Within MS2, gold (Fm3̄m) is found to have a cell volume per atom of 16.9 Å^3/atom. Experiment gives Au (Fm-3m) a volume of 16.96 Å³/atom (diffraction).
Within BLYP, Bi2 Ge3 O9 (P6₃/m) is found to have an elastic stiffness c33 of 52.8 GPa, an elastic stiffness c44 of 21.8 GPa and an elastic stiffness c66 of 34.2 GPa.
Hg2 Pt1 (P4/mmm) was studied in vdW-DF2, where its ΔHf equals 0.17 eV atom⁻¹. Experimentally, it has a formation enthalpy of -0.0795 eV/atom.
rocksalt calcium oxide (Fm3̄m) was studied in RPBE, where its high-frequency relative permittivity equals 3.74. As measured, it has an electronic permittivity of 3.4 (from n squared).